First-principles data

We ran LDA on diamond cubic elemental tin (remark: without LO-TO splitting) and found that its highest optical phonon frequency at Γ is 196 1/cm. Experiment gives Sn (alpha (diamond cubic), Fd-3m) a highest zone-centre phonon of 196.7 cm⁻¹ (film, 300 K, Raman mapping).

We ran PBEsol on lanthanum lutetium oxide (space group P3m1) (under uniaxial strain of -1% in the [0001] direction) (remark: without LO-TO splitting) and found that its highest optical phonon frequency at Γ is 520 1/cm.

We ran PBE+D3 on InAlSb2 (space group R3m) (remark: without LO-TO splitting) and found that its highest optical phonon frequency at Γ is 308 1/cm.

We ran PET-OMat-S (machine-learned potential) on WSiC$_{2}$ (space group P6$_{3}$mc) ((0001) in-plane biaxial strain of -1.5%) (remark: without LO-TO splitting) and found that its highest optical phonon frequency at Γ is 846 1/cm.

When BiTeCl (space group P63mc) (+4.5% biaxial strain in the (0001) plane, other dimensions held) is calculated with PBE+D3(BJ) (remark: without LO-TO splitting), the highest optical phonon frequency at Γ is 172 1/cm.

When Co4GeSi3 (space group R3) is calculated with LDA (remark: without LO-TO splitting), the highest optical phonon frequency at Γ is 434 1/cm.

When HgZn$_{2}$SeTe$_{2}$ (space group P3m1) is calculated with PBE (remark: without LO-TO splitting), the highest optical phonon frequency at Γ is 201 1/cm.

We ran r2SCAN on thorium ditelluride (space group Pnma) (remark: without LO-TO splitting) and found that its highest optical phonon frequency at Γ is 151 1/cm.

We ran MACE-MPA-0 (machine-learned potential) on FeCoNi$_{2}$ (space group Cm) (remark: without LO-TO splitting) and found that its highest optical phonon frequency at Γ is 254 1/cm.

We ran MACE-MPA-0 (machine-learned potential) on Al$_{3}$PAsSb (space group Imm2) (remark: without LO-TO splitting) and found that its highest optical phonon frequency at Γ is 374 1/cm.

We ran PET-OMat-S (machine-learned potential) on Fe$_{3}$Co$_{2}$Ni (space group P4/mmm) (remark: without LO-TO splitting) and found that its highest optical phonon frequency at Γ is 247 1/cm.

When Mg$_{3}$CdGe$_{4}$O$_{8}$ (space group Pm) is calculated with SevenNet-0 (machine-learned potential) (remark: without LO-TO splitting), the highest optical phonon frequency at Γ is 665 1/cm.